Computed values

## BC8 Sn
a learned potential, on slabs that it relaxed and DFT didn't results
Wulff-averaged surface energy from slabs optimized by a machine learning interatomic potential without DFT relaxation: 0.64 J m-2
percentage area of the dominant form in the equilibrium habit, from slabs optimised with a machine-learned interatomic potential and not DFT: 33 %
Wulff shape flatness (MLIP-relaxed slabs, no DFT relaxation): 1
elongation of the Wulff polyhedron based on surface slabs relaxed by a machine-learned force field instead of DFT: 1
sphericity of the equilibrium crystal shape from slabs relaxed with a machine-learning potential rather than DFT: 0.98

## Co1 Ge1 Sc1 (P4/nmm, No. 129)
r2SCAN results
crystal density: 6.12 g/cm3
decomposition energy (negative if stable): 39 meV per atom
cohesive energy: 4.86 eV atom⁻¹
DOS at the Fermi level: 0.35 per eV per atom

## La5 Si1 Te4 (I4/m, No. 87)
r²SCAN+rVV10 results
compression modulus: 59 GPa

## Ag15 Cu1 Pt8 (Cm, No. 8)
r²SCAN+rVV10 results
crystal density: 14.00 g/cm3
decomposition energy (negative if stable): 70 meV per atom
cohesive energy: 4.19 eV atom⁻¹
DOS at the Fermi level: 0.29 per eV per atom

## Ag8 Al5 F28 K2 Mn1(010) surface (P2, No. 3)
the study of adsorption in HSE06+D4 (starting from r²SCAN+rVV10's structures) results
remark: on one of two sides that nearly tie
energy of adsorption of CO from the D4-corrected HSE06 hybrid functional: -0.87 eV

## Ba2 Nb1 O4 (I4/mmm, No. 139)
r2SCAN results
rigidity modulus: 55 GPa
elastic modulus (E): 143 GPa

## Ni3InSn4Sb (P3m1), (0001) surface
r2SCAN results
energy of hydrogen adsorption with the regularized-restored SCAN (r²SCAN) functional: 0.05 eV
ΔE<sub>ads</sub>(CO) at the r²SCAN level: -0.34 eV
r²SCAN adsorption energy difference ΔE_H − ΔE_CO: 0.39 eV

## Ga1 Te3 Y4 (I-43m, No. 217)
r2SCAN results
rigidity modulus: 35 GPa
elastic modulus (E): 88 GPa

## Ge1 Lu1 Se3(0001) surface (R-3, No. 148)
r²SCAN+rVV10 results
ionization potential (IP): 6.52 eV

## As6 Pd1 Ru1 (Pn-3, No. 201)
r²SCAN+rVV10 results
compression modulus: 125 GPa

## chrysoberyl (BeAl<sub>2</sub>O<sub>4</sub>)
r2SCAN results
rigidity modulus: 165 GPa
elastic modulus (E): 402 GPa
measured: shear modulus 160 GPa (single crystal, aggregate average of measured single-crystal elastic constants), Young's modulus 451 GPa (alexandrite)

## Br5 Cs3 Zn1 (I4/mcm, No. 140)
r2SCAN results
rigidity modulus: 7 GPa
elastic modulus (E): 17 GPa

## O4 Pt1 Zn2(201) surface (Cmm2, No. 35)
r2SCAN results
surface energy γ: 1.30 J m-2

## Cs5 F36 In1 Ta6 (P1, No. 1)
r2SCAN results
compression modulus: 13 GPa

## Al2 C1 Ga1 (P6<sub>3</sub>/mmc, No. 194)
r2SCAN results
magnetic moment: 0.00 μ_B/atom

## Nb2Se (P4/nmm)
r²SCAN+rVV10 results
interlayer sliding barrier: 8.78 meV/Å²
energy barrier for interlayer sliding at the more resistant gap if two exist: 8.78 meV/Å²

## Bi4 Gd2 O9 (Ibam, No. 72)
HSE06 results
computed VBM–CBM gap: 2.69 eV

## HfInB (P-6m2)
r2SCAN results
compression modulus: 127 GPa

## Al2 As4 Ge1 Mg1 (I-42m, No. 121)
DD-r²SCANH with spin-orbit coupling results
minimum direct energy gap less the fundamental gap with the dielectric-dependent hybrid DD-r²SCANH: 0.35 eV

## 1T-TaS2 (P-3m1)
r²SCAN+rVV10 results
volume per atom: 19.5 Å³ per atom
measured: TaS2 (Fmm2): volume 35.06 Å³/atom (diffraction)

## Al2 Be1 O6 Si1(012) surface (Pmna, No. 53)
r2SCAN results
ionization potential (IP): 6.81 eV

## Er2 Ru2 Sn1 (C2/c, No. 15)
r2SCAN results
remark: 4f levels left out
computed VBM–CBM gap: 0.00 eV

## Nb2 O5 (Pnma, No. 62)
r2SCAN results
formation energy per atom: -2.85 eV atom⁻¹
measured: Nb2 O5 (phase not stated): formation enthalpy -462.96 kcal/mol, or -2.868 eV/atom (298 K)

## B3 Hf3 Sb2 (P-3m1, No. 164)
r2SCAN results
formation energy per atom: -0.70 eV atom⁻¹